Task: estimate the r2SCAN+rVV10 result for orthorhombic Pb₂O₃ (Pmn2₁, #31).
Answer: heat of formation -1.08 eV/atom
Measurements on Pb2O3 (P21/c) find a formation enthalpy of -491.7 kJ/mol (298 K).

Q: What does GGA-PBE give for orthorhombic Cs₂NaGaAs₂ (Ibam, #72)?
A: The magnetic moment is 0.00 Bohr magnetons per atom.

Task: estimate the GGA-PBE result for γ-Mg₂GeO₄.
Answer: mean atomic volume 10.4 Å3/atom
In experiments on it, the volume is 10.01 Å³/atom (diffraction).

Task: estimate the r2SCAN+rVV10 result for orthorhombic TiPO₃F₃ (Pca2₁, #29).
Answer: mean atomic volume 14.4 Å3/atom